Formula, Space group, Method, High-frequency dielectric constant ε∞ (r2SCAN), measured
InGa2P3, P3m1, r2SCAN meta-GGA, 9.53, -
SrCdO2, "P3m1, no. 156", r2SCAN meta-GGA, 4.21, -
NaHgAsS4, "I-4, no. 82", r2SCAN meta-GGA, 5.93, -
ZnGe2Se, "R3m, no. 160", r2SCAN meta-GGA, 11.82, -
LiF, P63/mmc, r2SCAN meta-GGA, 1.86, "LiF (cubic, Fm-3m): electronic permittivity 1.9"
baddeleyite-type TiO2, P21/c, r2SCAN meta-GGA, 6.89, TiO2 (P42/mnm): electronic permittivity 6.34 (average over crystal directions)
BaMgZnSb2, "P3m1, no. 156", r2SCAN meta-GGA, 11.38, -
MgBe2O3, Cmc21, r2SCAN meta-GGA, 2.90, -
Be2SeS, "Pna21, no. 33", r2SCAN meta-GGA, 5.28, -
M-yttrium tantalate, "C2/c, no. 15", r2SCAN meta-GGA, 4.29, -
InPSe2S2, "C2/m, no. 12", r2SCAN meta-GGA, 6.51, -
BiTiF7, "P21, no. 4", r2SCAN meta-GGA, 2.83, -